NaGaTe2 (I4/mcm): calculated and measured properties

### Lattice constant a
| source | value | notes |
|---|---|---|
| HSE06 hybrid DFT | 8.23 Å | calculated |
| DFT (PBEsol) | 8.093 Å | calculated |
| experiment | 8.22 Å | - |

### Lattice constant c
| source | value | notes |
|---|---|---|
| DFT (PBEsol) | 6.747 Å | calculated |
| HSE06 hybrid DFT | 6.846 Å | calculated |
| experiment | 6.88 Å | - |